DFT results

When the tantalum niobium oxide TaNbO5 [Pmm2] is calculated with DFT-r2SCAN, the calculated bandgap energy is 2.44 eV.

Experiment gives unstrained GeBi2Te4 (R-3m) a highest zone-centre phonon of 152 cm⁻¹ (single crystal, 300 K, Raman scattering). When GeBi2Te4 [R-3m] (-1% biaxial strain parallel to (0001)) is calculated with rVV10 (remark: without LO-TO splitting), the highest optical phonon frequency at Γ is 143 cm^-1.

We ran MACE-MPA-0+D3(BJ) (machine-learned potential) on WMoS2Se2 [P-6m2] (+2.4% biaxial strain parallel to (0001)) and found that its lowest optical phonon frequency at Γ (imaginary shown as negative) is 16.14 cm^-1.

We ran DFT-r2SCAN on TaNbCN [R-3m] (R-3m-ordered, unlike-pair fraction 12%) (remark: doubtful: it includes the strain energy of another functional's geometry) and found that its configurational energy relative to the ordered R-3m structure containing 25% unlike pairs is 1.862 meV per atom.

We ran DFT (LDA) on a freestanding sheet of SnS (tin monosulfide) and found that its ionisation energy is 4.83 eV.

When the Fe-Co-Ni compound Fe6Co5Ni [Cmmm] (-0.5% biaxial strain parallel to (001)) is calculated with DFT-PBEsol, the mean atomic volume is 11.0 A^3/atom.

We ran DFT-PBEsol on BaPd2CSe [P4mm] (+2% biaxial strain in the (100) plane, other dimensions held) (remark: doubtful) and found that its smallest first-neighbour distance of barium is 3.213 Å.

When InSbSe3 [R3m] (+0.75% biaxial strain parallel to (0001)) is calculated with r2SCAN+D3(BJ), the out-of-plane strain ε⊥ for the (0001) orientation is -0.783 %.

We ran PET-OMat-S (machine-learned potential) on the zirconium vanadium carbide ZrVC2 [C2/m] (-0.8% [100] uniaxial strain) and found that its mean atomic volume is 11.0 A^3/atom.

We ran GFN1-xTB (tight binding) on the indium gallium arsenide In3Ga2As5 [I-4m2] (-1.5% biaxial strain parallel to (100)) and found that its strain energy is 3.129 meV per atom and its average in-plane stress (tensile positive) is -1.292 GPa.

When CdHg2ZnTe4 [Pmm2] is calculated with MACE-MPA-0+D3(BJ) (machine-learned potential), the mean atomic volume is 33.4 A^3/atom.

We ran DFT-r2SCAN on Sc5AlN6 [C2/m] and found that its a-axis lattice constant is 16.29 Å, its lattice parameter b is 3.139 Å, its c-axis length is 5.451 Å, its crystal density is 4.238 g/cm3, its mean nearest-neighbor separation is 2.194 Å and its lattice parameter β (conventional cell) is 109.3 deg.

We ran PET-OMat-S (machine-learned potential) on CdZnSeTe [R3m] and found that its lowest optical phonon frequency at Γ (imaginary shown as negative) is 38.07 cm^-1.

When Ga5P2As3 [I-4m2] (+1% [100] uniaxial strain) is calculated with GFN1-xTB (tight binding), the mean atomic volume is 23.5 A^3/atom.

When unstrained ZrN (NaCl type, Fm-3m) is measured, the band gap is 0 eV (a metal, no gap). We ran DFT-r2SCAN on rock-salt zirconium nitride (+2% [110] uniaxial strain) and found that its calculated bandgap energy is 0.00 eV.

When GeSi3 [R3m] (+1% biaxial strain parallel to (0001)) is calculated with GW (G₀W₀@PBE), the calculated minimum vertical band gap is 1.475 eV.

We ran r2SCAN+SOC on the lead gallium telluride PbGa2Te4 [I-4m2] (remark: doubtful: it includes the strain energy of another functional's geometry) and found that its E_f is -0.11 eV/atom.

In experiments on CuAlO2 (rhombohedral, R-3m), the density is 5.104 g/cm³ (X-ray). When CuAlO2 (copper aluminum oxide) [P3m1] is calculated with DFT-r2SCAN, the a-axis lattice constant is 3.032 Å, the c-axis length is 5.518 Å, the crystal density is 4.630 g/cm3 and the mean nearest-neighbor separation is 1.818 Å.

We ran DFT-r2SCAN on Ge5SiN8 [I-4] (remark: doubtful: it includes the strain energy of another functional's geometry) and found that its E_f is -0.29 eV/atom.

When a freestanding sheet of BiSbSeTe2 is calculated with optB86b-vdW (remark: doubtful), the electron affinity χ is 4.66 eV.

When MgGeO2 [P4mm] is calculated with revTPSS, the calculated bandgap energy is 1.21 eV.

When the tungsten molybdenum oxide WMo3O12 [Pm] (-1.2% biaxial strain parallel to (001)) is calculated with B3LYP, the calculated bandgap energy is 2.75 eV.

When the tungsten niobium carbide WNb2C3 [P-3m1] is calculated with DFT-PBE, the a-axis lattice constant is 3.145 Å, the c-axis length is 7.696 Å, the crystal density is 10.22 g/cm3, the mean nearest-neighbor separation is 2.212 Å, the smallest first-neighbour distance of tungsten is 2.194 Å and the maximum first-shell W–neighbour separation r_max is 2.194 Å.

When MgCdZn2O4 [P3m1] is calculated with DFT-PBEsol, the electron effective mass is 0.16 m0.

When GeSiCSn [R3m] is calculated with DFT (LDA), the density of states within about 0.2 eV of the Fermi energy is 0.375 states/eV per atom and the average band velocity magnitude at EF is 8.095 10⁵ m/s.

As measured, unstrained Co (fcc, Fm-3m) has a density of 8.8 g/cm³ (298 K). We ran DFT-PBEsol on β-cobalt (-1.5% [110] uniaxial strain) and found that its crystal density is 9.498 g/cm3, its mean nearest-neighbor separation is 2.411 Å, its smallest first-neighbour distance of cobalt is 2.411 Å, its maximum first-shell Co–neighbour separation r_max is 2.450 Å and its ⟨ε⊥⟩ is 0.399 %.

When Pt4SiGe3 [Pm] (-1% biaxial strain parallel to (010)) is calculated with DFT-PBEsol, the maximum first-shell Si–neighbour separation r_max is 2.622 Å and the out-of-plane strain ε⊥ for the (010) orientation is 1.245 %.

We ran DFT-PBEsol on the titanium vanadium oxide TiV3O8 [P2/m] (+1% biaxial strain parallel to (001)) and found that its mean atomic volume is 9.9 A^3/atom.

We ran DFT-r2SCAN on ReGa2 [P63/mmc] and found that its mean atomic volume is 16.0 A^3/atom.

Experimentally, HfSe2 (P-3m1) at ambient pressure has a density of 7.46 g/cm³. When HfSe2 (hafnium diselenide) [P4_2/nmc] (under 1 GPa pressure) is calculated with DFT-PBE, the a-axis lattice constant is 4.594 Å, the c-axis length is 6.718 Å, the crystal density is 7.882 g/cm3, the mean nearest-neighbor separation is 2.667 Å, the smallest first-neighbour distance of hafnium is 2.667 Å and the maximum first-shell Hf–neighbour separation r_max is 2.667 Å.

We ran DFT (LDA) on the scandium indium gallium nitride ScIn4GaN6 [P3m1] (+0.5% biaxial strain parallel to (0001)) and found that its a-axis lattice constant is 3.471 Å, its c-axis length is 16.45 Å, its crystal density is 6.368 g/cm3, its mean nearest-neighbor separation is 2.074 Å, its smallest first-neighbour distance of indium is 2.123 Å and its maximum first-shell In–neighbour separation r_max is 2.172 Å.

When Ba2SiVS6 [P-3m1] is calculated with DFT-PBE, the total magnetic moment per atom is 0.10 μ_B/atom.